With GGA-PBE, we obtain for fluorite-type LuH<sub>2</sub> a mean density of states in a window of roughly ±0.2 eV centred on E<sub>F</sub> of 0.194 states/eV per atom and a mean Fermi speed of 7.182 10⁵ m/s.

Calculations on ZnTe [F-43m] ((110)-plane biaxial strain: -1.5%) with rSCAN yield a cell volume per atom of 28 Å³ per atom. Measurements on unstrained ZnTe (F-43m) find a volume of 28.22 Å³/atom (diffraction).